Simulation summary

formula; space group; system; theory; remark; computed direct band gap [eV]; lab value
GaScO₃; #12; -; DFT-LDA; -; 3.965; -
Mg2ZnO3; P-3m1; -; PBEsol+D3(BJ); -; 3.322; -
vacancy-ordered double perovskite rubidium hexaiodoplatinate(IV); -; under biaxial strain of -3% in the (001) plane; mBJ; -; 0.712; unstrained Rb2PtI6 (Fm-3m): optical gap = 1.33 eV (powder)
titanium orthosilicate; #216; -; HSEsol; -; 6.093; -
magnesium metatitanate; #8; -; HSE06 hybrid DFT; -; 4.182; MgTiO3 (geikielite, R-3): band gap = 3.7 eV
lithium metaaluminate; #194; same cell size and shape as LiGaO₂; DFT-LDA; -; 3.585; -
Zn2SSe; P3m1; +0.5% biaxial strain in the (0001) plane; HSE06@PBE; -; 2.394; -
ordered MgSn₀.₅Ge₀.₅O₃; #146; -; LAK; -; 4.567; -
K3NbO8; I-42m; +3.6% biaxial strain in the (100) plane; DFT (PBE); -; 2.974; -
ScGe2SbSe5; P3m1; -; PBE0; -; 1.609; -
tungsten disulphide; #194; under biaxial strain of +2.4% in the (0001) plane; DFT (PBE); -; 1.544; unstrained WS2 (P63/mmc): smallest direct gap = 1.97 eV (spectroscopic ellipsometry)
In₂CS; #160; -; HSE03; -; 0.334; -
AlIn₂P₂As; #8; +2% [010] uniaxial strain, lateral dimensions fixed; PBE0; -; 2.356; -
Al₂BiLaO₆; #225; -; PW91; -; 2.259; -
Cs₂TeSe₂; #36; uniaxial strain ∥ [010]: +1.6%; r2SCAN0; -; 2.442; -
rubidium bromide; #221; sheared by +4.5% between the [001] and [110] axes; HSE06@PBE; -; 5.816; unstrained RbBr (Fm-3m): band gap = 7.2 eV
aluminium nitride; #187; -; HSE06@PBE; -; 2.766; AlN (F-43m): smallest direct gap = 5.93 eV (film, spectroscopic ellipsometry)
marcasite iron ditelluride; -; uniaxial strain ∥ [010]: +2%; DFT (PBE); doubtful: the gap is so narrow that the bands may be crossed or inverted; 0.613; -
ordered CdS₀.₄Se₀.₄Te₀.₂; #44; -; GLLB-SC; -; 1.066; -
KI; Fm-3m; at 2 GPa; HSE06@PBE; -; 5.136; KI (Fm-3m) at ambient pressure: band gap = 6.3 eV (direct)
YBe₂N₂Cl; #187; (0001) in-plane biaxial strain of +1.6%, no out-of-plane cell relaxation; HSE06@PBE; -; 3.154; -
lead titanium oxide; #38; under biaxial strain of -1% in the (001) plane; GW (G0W0 from PBE); -; 4.418; -
ordered W₀.₂₅Mo₀.₇₅S₁.₅Se₀.₅; #6; uniaxial strain ∥ [010]: +0.5%; GW (G0W0 from PBE); -; 1.916; -
GeSi2N4; Cc; -3% biaxial strain in the (001) plane, other dimensions held; HSE06@PBE; -; 5.355; -
Ga₃InAl₂Sb₆; #157; under biaxial strain of -2.4% in the (0001) plane; DFT (PBEsol); doubtful: the gap is so narrow that the bands may be crossed or inverted; 0.101; -
kesterite copper zinc tin sulfide; -; -; HSE06 hybrid DFT; -; 1.317; -
anti-Ruddlesden-Popper Sr4P2O; I4/mmm; -; r2SCAN meta-GGA; -; 1.632; -
Sn₅MgO₆; #6; under 7.5 GPa; HSE06@PBE; -; 1.395; -
ordered Mg₀.₅Zn₀.₅Se; #156; under biaxial strain of +1.6% in the (0001) plane; HSE06 hybrid DFT; -; 2.471; -
K₄HI₃; #123; -; PBE0@PBE; -; 5.186; -
ordered In₀.₂₅Ga₀.₅Al₀.₂₅P; #115; -; GW (G0W0 from PBEsol); -; 1.961; -
Tl3AsSe2S; Cm; -; rSCAN; -; 0.954; -